The (110) face of C11b FeAl2 (8.4 Å slab) was studied in DFT (LDA) (remark: doubtful), where its workfunction equals 4.63 eV.

A sheet of TbLaTe6 (Amm2) (1 layer) was studied in PBE+D3(BJ) (remark: not the ground state; doubtful), where its workfunction equals 4.81 eV.

The (10-10) face of Ca1 Ni2 Si1 (P63/mmc) (3.4 Å slab) was studied in DFT-PBEsol, where its workfunction equals 3.80 eV.

Within revPBE, a (001) film of PdAu (about 12 Å thick ({111} on the underlying cubic axes)) is found to have a workfunction of 5.11 eV.

The (001) surface of C49 TiSi2 (Cmcm) (9.0 Å film) was studied in DFT (LDA), where its workfunction equals 4.72 eV. As measured, TiSi2 (Fddd) has a work function of 4.1 eV.

Within DFT-PBE, a (001) film of MgCuAl2 (about 14 Å thick, with Cd for the outermost Al) is found to have a workfunction of 4.02 eV.

A sheet of NbSe2 (P63/mmc) (5 layers) was studied in DFT (LDA), where its workfunction equals 5.86 eV. Experimentally, NbSe2 (P63/mmc) has a work function of 5.9 eV.

A (010) surface slab of ordered WGe0.5Si1.5 (film thickness ca. 12 Å, Miller indices {110} in the underlying tetragonal lattice, Pt substitution at the outermost Ge positions) was studied in DFT-PBEsol, where its workfunction equals 4.88 eV.

Within DFT-PBE, the (11-20) face of C1 Si1 (R-3m) (9.3 Å slab) is found to have a workfunction of 4.82 eV. When C1 Si1 (hexagonal (listed as wurtzite), P63mc) is measured, the work function is 4.4 eV.

Within DFT (LDA), a P_Se center (next to 3 Ti) in a sheet of Se6 Ta1 Ti2 (x_P = 8.33%) is found to have a workfunction of 5.37 eV.

A (110) surface slab of Au1 In1 Sn1 (thickness ≈ 9 Å, Bi substituted for the outermost In) was studied in DFT-PBE, where its workfunction equals 4.11 eV.

The (100) face of N5 Nb1 Ti2 Zr2 (C2/m) (4.5 Å slab) was studied in DFT-PBE, where its workfunction equals 4.03 eV.

The (110) surface of Co2CrSi (Fm-3m) (8.0 Å film) was studied in DFT (r2SCAN) (remark: doubtful), where its workfunction equals 4.53 eV.

Within DFT (LDA), the (0001) face of Al1 Ti3 (P63/mmc) (6.9 Å slab) is found to have a workfunction of 4.40 eV.

The (11-20) face of Nb2AlC MAX phase (P63/mmc) (7.8 Å slab) was studied in DFT-PBEsol, where its workfunction equals 3.27 eV.

Within DFT-PBE, the (001) face of tetragonal AgO (6.9 Å slab) is found to have a workfunction of 4.33 eV.

Within DFT-PBEsol, the (001) face of Ag1 Cu6 (C2/m) (11.5 Å slab) is found to have a workfunction of 4.35 eV.

The (100) face of ordered RuGe0.5Si0.5 (P21) (14.3 Å slab) was studied in DFT-PBEsol, where its workfunction equals 4.66 eV.

Within vdW-DF-cx, the (001) face of Co1 Ni3 Si4 (P21/m) (7.7 Å slab) is found to have a workfunction of 5.22 eV.

The (11-20) surface of NiFe (P-6m2) (7.4 Å film) was studied in DFT-PBEsol, where its workfunction equals 4.34 eV.

The (010) face of Hf1 O4 W1 (Cmmm) (13.9 Å slab) was studied in DFT (LDA), where its workfunction equals 4.16 eV.

The (10-10) face of C1 O1 Ti2 (R-3m) (3.5 Å slab) was studied in DFT-PBEsol, where its workfunction equals 3.13 eV.

Within DFT-PBE, the (11-20) surface of ScAuGe (P63mc) (4.4 Å film) is found to have a workfunction of 4.30 eV.

Within DFT-PBE, the (100) face of C3 N3 Nb4 V2 (C2/m) (4.6 Å slab) is found to have a workfunction of 4.12 eV.